First-principles data

According to DFT (PBEsol), NbW2Si6 in C222 (+1% uniaxial strain along [100]) has an electronic DOS in a window of about ±0.2 eV centered on the Fermi energy of 0.244 states/eV per atom, an energy relative to the unstrained structure of 1.575 meV/atom and a longitudinal stress in uniaxial tension (+) or compression (−) of 3.678 GPa.
Experiment gives InN (P63mc) a volume of 15.39 Å³/atom (diffraction). At the GFN1-xTB (tight binding) level, zinc-blende InN shows a volume of 17 A^3/atom.
According to PET-OMAD-S (machine-learned potential), SiGe5N8 in Pm (uniaxial [001] strain of +1.5%) has a volume of 12 A^3/atom.
According to DFT (PBE), Ti2HfSr3O9 in P4/mmm (strained +4.5% in shear between [100] and [001]) (remark: doubtful: the cell may not be fully relaxed) has an energy relative to the unstrained structure of 7.828 meV/atom.